Computed values

Crystal, Space group, Case, experimental value, Functional, Mean atomic volume [Å³/atom]
Hf3IrPt2Sn3, Imm2, NSP calculation, -, DFT-PBE, 21.7
NaLiMg3Sn2, C2/m, -, -, DFT-r2SCAN, 23.6
B5CN, C2, -, -, DFT-r2SCAN, 7.0
beryllium chloride, P-3m1, -, BeCl2 (Ibam): volume 22.58 Å³/atom (diffraction), vdW-DF3-opt2, 17.1
TaCo2Be, Fm-3m, -, -, DFT-PBE, 11.9
Ba3Sb, Pm-3m, -, -, DFT-PBE, 42.0
Tl2HgSiTe4, I-42m, -, -, r²SCAN+rVV10, 31.4
Ca2Zn15Ge2, R-3m, -, -, DFT-r2SCAN, 16.2
AgBi2O2I3, C222_1, -, -, r²SCAN+rVV10, 26.4
Ag5Hg2Cl9, P-1, -, -, DFT-r2SCAN, 24.1
Hg2CuTi-type Ti2MnAl, -, -, -, DFT-r2SCAN, 15.7
ScZr3Co4, Im-3m, -, -, DFT-r2SCAN, 16.3
Hg, P6/mmm, no spin, Hg (P21/c): volume 45.13 Å³/atom (diffraction), DFT-r2SCAN, 26.4
1T-LiTiSe2, P-3m1, -, -, DFT-r2SCAN, 18.8
NdBiOSe2, P4/nmm, -, -, optB86b-vdW, 24.5
spinel magnesium scandium sulfide, -, -, volume 21.43 Å³/atom (diffraction), DFT-r2SCAN, 21.6